Computed values

Task: estimate the HSE06 with spin-orbit coupling where it matters, at 300 K result for ZnCdHg2S4 in I-42m, tetragonal.
Answer: density-of-states mass of the holes in HSE06 1.36 mₑ

Task: estimate the r²SCAN result for Zn3Ni4V in I4/mmm, tetragonal.
Answer: computed band gap 0.00 eV

Q: What does a hybrid's calculation of manganese's light (HSE06 ΔSCF on r2SCAN+U's structure, scaled to measurement) give for Ga2Ca2GeO7 in P2_1, monoclinic?
A: The energy of Mn²⁺'s emission is 1.848 eV.

Task: estimate the RPBE result for Co15Fe2La2(10-11) surface in R-3m, rhombohedral.
Answer: adsorption energy of O by RPBE -1.113 eV

Task: estimate the r²SCAN result for ZnZr6O in P-1, triclinic.
Answer: bulk modulus 112 GPa

Q: What does r2SCAN, against HSE06's band edges give for interstitial P in wurtzite CdTe in P63mc?
A: The defect's donor level, below the conduction-band bottom is 1.08 eV, the defect's acceptor level, above the valence-band top is 1.10 eV and the defect's deepest level, from the nearer band edge is 0.47 eV.

Q: What does r2SCAN+rVV10 give for InHgCuTe3 in Cm, monoclinic?
A: The energy of the cheapest swap of two unlike atoms is 0.09 eV.

Task: estimate the r²SCAN result for Zr4BN3 in Pm-3m, cubic.
Answer: elongation of the equilibrium shape 1, flatness of the equilibrium shape 1, share of the equilibrium shape on its main form of face 100 %, mean surface energy of the equilibrium shape 1.559 J/m², formation energy of a 5 nm particle -1.482 eV per atom and sphericity of the equilibrium shape 0.81